Simulation summary

With PBE0, we obtain for CaF4Pb (I41/amd) a calculated band gap of 6.84 eV.

With r2SCAN+U+rVV10, we obtain for Cl6PdTi (C2) (spin-unpolarized) a volume of 24.1 Å³ per atom.

Calculations on CuPS3 (C2221) with HSE06 with spin-orbit coupling yield an excess of the least direct gap over the band gap by HSE06 with spin-orbit coupling of 0.00 eV and a narrowing of HSE06's band gap by spin-orbit coupling of 0.00 eV.

Calculations on As5BiSi4 (Cm) with r2SCAN+rVV10 yield a bulk modulus of 29 GPa.

With r2SCAN+U, we obtain for FeO6Sm3 (Cmc21) a bulk modulus of 143 GPa.

With r2SCAN+U, with Eu²⁺ and U = 5 eV, we obtain for BeEu2H6 (C2) a position of the lowest empty 4f level by r2SCAN+U of 11.1 eV and a position of the highest filled 4f level by r2SCAN+U of 0.7 eV.

Calculations on Cu2S4TiZn (P-42m) with HSE06 hybrid DFT yield a formation energy of -0.93 eV per atom.

Calculations on ErPdPt2 (P4/mmm) (pair: Pd Pt) with PET-OMat, in a cluster expansion on structures that the potential relaxed and DFT didn't yield a disordering temperature by a learned potential's cluster expansion of 141 K, a temperature of full disorder by a learned potential's cluster expansion of 144 K, a share of antisites at 1000 K by a learned potential's cluster expansion of 66.7 % and an ordering energy by a learned potential's cluster expansion of 6 meV per atom.

With r2SCAN meta-GGA, we obtain for Ir2ScSi2 (P4/nmm) a magnetic moment of 0.00 μB per atom.

Calculations on Bi3Ca4Cs (P4/mmm) with r2SCAN+rVV10 yield a magnetic moment of 0.00 μB per atom.

With r2SCAN+U, we obtain for F6Ge2Mn (C2/c) a calculated least direct gap of 4.48 eV.

Calculations on Al3Bi4I13 (Cm) with r2SCAN+D4 yield a formation energy of -0.55 eV per atom.

With r2SCAN+rVV10, we obtain for Rb2VBr4Cl2 (I4/mmm) a largest atomic moment of 0.94 μB, a magnetisation of 0.00 T and a lead of parallel spins over the best other order of -1 meV per magnetic atom.

With r2SCAN+U, we obtain for CoLiO9P3 (P212121) (element: Li) an energy above rivals once emptied of Li of 9 meV per atom.

With r2SCANh, we obtain for Fr2S3Si (P42/m) a calculated band gap of 3.59 eV.

Experiment gives LuPO4 (I41/amd) an optical gap of 8.6 eV (host exciton creation energy). With HSE06 hybrid DFT, we obtain for LuPO4 (I41/a) a calculated band gap of 7.86 eV.